{"compound": "corundum-type cobaltic oxide", "method": "r2SCAN", "E_form [eV/atom]": -1.32}
{"compound": "Co2Pd3Zn4", "space_group": "P4/nmm, no. 129", "method": "r2SCAN", "E_form [eV/atom]": -0.38}
{"compound": "YZnGaO4", "space_group": "P-1, no. 2", "method": "r2SCAN", "E_form [eV/atom]": -2.58}
{"compound": "Sc2In2N3", "space_group": "P-4m2, no. 115", "method": "r2SCAN", "E_form [eV/atom]": -1.20}
{"compound": "ScRuMoO6", "space_group": "P4_2nm, no. 102", "method": "r2SCAN", "E_form [eV/atom]": -2.26}
{"compound": "Sc4N", "space_group": "R-3m, no. 166", "method": "r2SCAN", "E_form [eV/atom]": -0.87}
{"compound": "Na4LiV2MnH12", "space_group": "P4/mmm", "method": "r2SCAN+rVV10", "E_form [eV/atom]": -0.22}
{"compound": "Ag2HgGeTe4", "space_group": "I-4, no. 82", "method": "r2SCAN+D4", "E_form [eV/atom]": -0.11}
{"compound": "Pb4OS3", "space_group": "Pm-3m, no. 221", "method": "r2SCAN+rVV10", "E_form [eV/atom]": -0.62}
{"compound": "Mn17Co10SnSi8", "space_group": "I4/mmm, no. 139", "method": "r2SCAN", "E_form [eV/atom]": -0.32}
{"compound": "SnWO4", "space_group": "Pnna", "expt.": "SnWO4 (phase not stated): formation enthalpy -1163 kJ/mol (298 K)", "method": "HSE06", "E_form [eV/atom]": -1.83}
{"compound": "Fe2Co", "space_group": "I4/mmm, no. 139", "method": "r2SCAN", "E_form [eV/atom]": -0.17}
{"compound": "tantalum dioxide", "space_group": "P-3c1, no. 165", "system": "no spin", "method": "r2SCAN", "E_form [eV/atom]": -2.84}
{"compound": "CoPt", "space_group": "P6_3/mmc, no. 194", "expt.": "CoPt (P4/mmm): formation enthalpy -25 kJ/mol (thermochemical compilation)", "method": "r2SCAN", "E_form [eV/atom]": -0.04}
{"compound": "Hf5Mo2Co8Al5", "space_group": "I4/mmm, no. 139", "method": "r2SCAN", "E_form [eV/atom]": -0.42}
{"compound": "La3MoAs5", "space_group": "P42_12, no. 90", "method": "r2SCAN+rVV10", "E_form [eV/atom]": -1.20}
{"compound": "MgSiTeO5", "space_group": "Cmcm, no. 63", "method": "r2SCAN+rVV10", "E_form [eV/atom]": -2.17}
{"compound": "CoGeMoSe6", "space_group": "P6_3mc, no. 186", "method": "r2SCAN+rVV10", "E_form [eV/atom]": -0.32}
{"compound": "1T'-tantalum ditelluride", "method": "r2SCAN+rVV10", "E_form [eV/atom]": -0.43}
{"compound": "Cd2BeO3", "space_group": "P-42_1m, no. 113", "method": "r2SCAN", "E_form [eV/atom]": -1.75}
{"compound": "Ag2Zn2SiO5", "space_group": "P1, no. 1", "method": "r2SCAN", "E_form [eV/atom]": -1.59}
{"compound": "La2Tc3O9", "space_group": "Pmma", "method": "HSE06", "E_form [eV/atom]": -2.32}
{"compound": "CoGaB", "space_group": "C2/m, no. 12", "method": "r2SCAN", "E_form [eV/atom]": -0.15}
{"compound": "CuNiFeKrS4", "space_group": "C2/m, no. 12", "method": "r2SCAN+rVV10", "E_form [eV/atom]": -0.37}
{"compound": "CrTa11N12", "space_group": "P-62m, no. 189", "method": "r2SCAN", "E_form [eV/atom]": -1.28}
{"compound": "Ni2Pt3", "space_group": "P4/m, no. 83", "method": "r2SCAN", "E_form [eV/atom]": -0.10}
{"compound": "InGaGe2Te", "space_group": "R3m, no. 160", "method": "r2SCAN+rVV10", "E_form [eV/atom]": -0.03}
{"compound": "AgSc(TeO3)2", "space_group": "P-3m1, no. 164", "method": "r2SCAN", "E_form [eV/atom]": -1.58}
{"compound": "Pb4Fe3InO4(BO3)4", "space_group": "P-1, no. 2", "method": "r2SCAN+U+rVV10", "E_form [eV/atom]": -1.99}
{"compound": "Co3SnSi", "space_group": "Pmmm, no. 47", "method": "r2SCAN", "E_form [eV/atom]": 0.12}
{"compound": "BaCaSn2Sb4", "space_group": "P21/m", "method": "r2SCAN", "E_form [eV/atom]": -0.58}
{"compound": "MgZrN2", "space_group": "R-3m, no. 166", "method": "r2SCAN+rVV10", "E_form [eV/atom]": -1.66}